Computed values

FePt2Co in #47 was studied in hybrid DFT (HSE06), where its average DOS within approximately ±0.2 eV of the Fermi level equals 0.302 states/eV per atom, its spin polarization P close to the Fermi level equals -39.93 % and its largest atomic spin magnetic moment equals 3.668 μB. Within HSE12s, Zr2WAl2 in #127 is found to have an average DOS within approximately ±0.2 eV of the Fermi level of 0.473 states/eV per atom. NaLi2WF6 in R-3 was studied in BLYP (remark: doubtful: the average over energy may be far from the value at the Fermi level itself, and can even change the other way), where its average DOS within approximately ±0.2 eV of the Fermi level equals 1.623 states/eV per atom. ordered Ba0.5Sr0.5Zn in #160 was studied in r2SCAN+SOC, where its average DOS within approximately ±0.2 eV of the Fermi level equals 0.891 states/eV per atom and its average electron speed at the Fermi level equals 2.839 10⁵ m/s. La4Ag5Au in #38 was studied in r2SCAN+SOC, where its average DOS within approximately ±0.2 eV of the Fermi level equals 0.810 states/eV per atom. Within DFT (PBEsol), CoInPd4 in #6 is found to have an average DOS within approximately ±0.2 eV of the Fermi level of 0.994 states/eV per atom, a spin polarization P close to the Fermi level of -54.10 % and a largest atomic spin magnetic moment of 1.932 μB. CoCuAl in #107 (at 8 GPa) was studied in r2SCAN+rVV10, where its average DOS within approximately ±0.2 eV of the Fermi level equals 0.414 states/eV per atom and its average electron speed at the Fermi level equals 4.452 10⁵ m/s. Within AM05, KReBr6 in R-3 is found to have an average DOS within approximately ±0.2 eV of the Fermi level of 0.614 states/eV per atom, a spin polarization P close to the Fermi level of 99.86 % and a largest atomic spin magnetic moment of 1.543 μB. DyAgCu4 in #216 (on the lattice of UAgCu4) was studied in hybrid DFT (HSE06) (remark: doubtful: the run may have ended in a false, metastable or unconverged electronic or spin state), where its average DOS within approximately ±0.2 eV of the Fermi level equals 0.678 states/eV per atom, its spin polarization P close to the Fermi level equals -24.70 % and its largest atomic spin magnetic moment equals 4.527 μB. V4CrCN4 in #107 was studied in DFT (r2SCAN) (remark: doubtful), where its average DOS within approximately ±0.2 eV of the Fermi level equals 0.549 states/eV per atom, its spin polarization P close to the Fermi level equals -24.27 % and its largest atomic spin magnetic moment equals 2.477 μB. La2Ru2PbSi in #99 was studied in DFT (PBEsol), where its average DOS within approximately ±0.2 eV of the Fermi level equals 0.846 states/eV per atom. Within BEEF-vdW, Co2GaGe in #225 (on the lattice of Co2AlGe) is found to have an average DOS within approximately ±0.2 eV of the Fermi level of 0.371 states/eV per atom, an average electron speed at the Fermi level of 4.983 10⁵ m/s, a spin polarization P close to the Fermi level of 32.46 %, a modulus of rigidity (Hill average) of 59.18 GPa, a VRH-averaged elastic modulus E of 160.5 GPa and an elastic stiffness constant C11 of 263.7 GPa. LaCo2B2 in #139 (+1.5% uniaxial strain along [001]) was studied in DFT (r2SCAN), where its average DOS within approximately ±0.2 eV of the Fermi level equals 0.427 states/eV per atom, its strain energy Es equals 1.501 meV atom⁻¹ and its uniaxial stress (tension positive) equals 2.396 GPa. Measurements on unstrained CaMn2Sb2 (trigonal CaAl2Si2-type, P-3m1) find an ordered moment of 2.8 μB (for Mn, neutron diffraction). Within DFT (LDA), CaMn2Sb2 in #164 (+1% biaxial strain in the (0001) plane) (remark: not the ground state) is found to have an average DOS within approximately ±0.2 eV of the Fermi level of 1.298 states/eV per atom, a spin polarization P close to the Fermi level of -52.34 % and a largest atomic spin magnetic moment of 3.694 μB. V5Fe in #65 was studied in hybrid DFT (HSE06), where its average DOS within approximately ±0.2 eV of the Fermi level equals 0.733 states/eV per atom. Ag7Al in Fmmm was studied in DFT (LDA), where its average DOS within approximately ±0.2 eV of the Fermi level equals 0.288 states/eV per atom.